{"compound": "Ca3InO", "space_group": "Pm-3m", "method": "LAK", "average DOS within approximately ±0.2 eV of the Fermi level [states/eV per atom]": 0.608}
{"compound": "AgCuIn2Se4", "space_group": "I-4", "method": "HSE06", "atomic volume [Å³/atom]": 27}
{"compound": "YMnF6", "space_group": "Fm-3m", "method": "LDA", "net magnetization [μ_B/atom]": 0.5}
{"compound": "MgCdGe2P4", "space_group": "I-4", "method": "r²SCAN+SOC", "enthalpy of formation [eV per atom]": -0.3}
{"compound": "BeSe", "space_group": "P-3m1", "method": "r²SCAN+D3(BJ)", "atomic volume [Å³/atom]": 18}
{"compound": "BP", "space_group": "P-6m2", "method": "GFN1-xTB (tight binding)", "atomic volume [Å³/atom]": 16, "experimental value": "BP (F-43m): volume 11.77 Å³/atom (diffraction)"}
{"compound": "W2SeS2Te", "space_group": "Cm", "system": "[001] axis strained uniaxially by -0.5%", "method": "r²SCAN+rVV10", "minimum optical phonon frequency ω_min at the Γ point (imaginary modes negative) [cm^-1]": 20.03}
{"compound": "β-Y2Si2O7", "space_group": "C2/m", "system": "+2% (001) biaxial strain, out-of-plane dimension fixed", "method": "GGA-PBEsol", "minimum optical phonon frequency ω_min at the Γ point (imaginary modes negative) [cm^-1]": 110.8, "average ε_∞": 3.278, "orientationally averaged refractive index in the long-wavelength limit": 1.811, "experimental value": "unstrained Y2Si2O7 (phase not stated): refractive index 1.744 (at 589 nm, greatest principal value)"}
{"compound": "Mg2CaBN3", "space_group": "P63/mmc", "system": "-1% biaxial strain in the (0001) plane", "method": "HSE06", "minimum optical phonon frequency ω_min at the Γ point (imaginary modes negative) [cm^-1]": 49.10}
{"compound": "ZrTeHI", "space_group": "R3m", "method": "rVV10", "remark": "without LO-TO splitting", "highest Γ-point phonon frequency [cm^-1]": 881}
{"compound": "Hf3ZrGe4Sb4", "space_group": "I4mm", "system": "under 3 GPa", "method": "GGA-PBEsol", "minimum optical phonon frequency ω_min at the Γ point (imaginary modes negative) [cm^-1]": 91.20}
{"compound": "Hf2TiPt9", "space_group": "P-3m1", "system": "-1.5% (0001) biaxial strain", "method": "r²SCAN", "lattice parameter a [angstrom]": 5.546, "lattice parameter c [angstrom]": 6.963, "density [g/cm³]": 19.35, "average nearest-neighbor distance ⟨d_NN⟩ [angstrom]": 2.763, "d_min(Hf–first shell) [angstrom]": 2.773, "distance from hafnium to the furthest atom in its first coordination sphere [angstrom]": 2.833}
{"compound": "Hf2InGa", "space_group": "P4/mmm", "method": "HSE06", "computed band gap [eV]": 0.0}
{"compound": "Sn2GeSi", "space_group": "R3m", "method": "PET-OMAD-S (machine-learned potential)", "Hill shear modulus [GPa]": 23.20, "Hill-averaged Young's modulus [GPa]": 60.69, "elastic constant C11 [GPa]": 85.33, "elastic constant C12 [GPa]": 35.52, "elastic constant C13 [GPa]": 33.52, "elastic constant C33 [GPa]": 98.55}
{"compound": "La2PtRhP2", "space_group": "P-6m2", "method": "optB86b-vdW", "enthalpy of formation [eV per atom]": -1.4}
{"compound": "B2 TiAl", "space_group": "Pm-3m", "method": "SevenNet-l3i5 (machine-learned potential)", "atomic volume [Å³/atom]": 16}
{"compound": "Li2MgHgBi2", "space_group": "P-4m2", "method": "PET-OMAD-S (machine-learned potential)", "Hill shear modulus [GPa]": 17.49, "Hill-averaged Young's modulus [GPa]": 45.05, "elastic constant C11 [GPa]": 61.84, "elastic constant C12 [GPa]": 19.26, "elastic constant C13 [GPa]": 26.28, "elastic constant C33 [GPa]": 51.85}
{"compound": "Sn4SiGe5", "space_group": "Imm2", "system": "-3% (010) biaxial strain", "method": "MACE-MPA-0 (machine-learned potential)", "remark": "without LO-TO splitting", "highest Γ-point phonon frequency [cm^-1]": 292}
{"compound": "AuAsS", "space_group": "Pnma", "system": "with the lattice vectors of CuAsS", "method": "r²SCAN", "average DOS within approximately ±0.4 eV of the Fermi level [states/eV per atom]": 0.172}
{"compound": "1T-TiTe2", "space_group": "P-3m1", "system": "+1.5% shear strain between [1-100] and [11-20]", "method": "r²SCAN+D3(BJ)", "computed band gap [eV]": 0.0, "experimental value": "unstrained TiTe2 (P-3m1): band gap 0 eV (metallic, no gap)"}
{"compound": "In5P3AsSb", "space_group": "Cm", "method": "r²SCAN", "enthalpy of formation [eV per atom]": -0.3}
{"compound": "TaTiN2", "space_group": "P31m", "method": "SevenNet-0 (machine-learned potential)", "minimum optical phonon frequency ω_min at the Γ point (imaginary modes negative) [cm^-1]": 87.25}
{"compound": "R-Nb2O5", "space_group": "C2/m", "system": "+3.6% shear, axes [010] and [001]", "method": "HSE06", "computed minimum direct energy gap [eV]": 4.417, "experimental value": "unstrained Nb2O5 (orthorhombic, Pbam): band gap 3.5 eV"}
{"compound": "MoZnAl2", "space_group": "I4/mmm", "method": "GGA-PBEsol", "average DOS within approximately ±0.2 eV of the Fermi level [states/eV per atom]": 0.095, "Hill shear modulus [GPa]": 110.1, "Hill-averaged Young's modulus [GPa]": 266.3, "elastic constant C11 [GPa]": 262.1, "elastic constant C12 [GPa]": 143.0, "elastic constant C13 [GPa]": 59.14}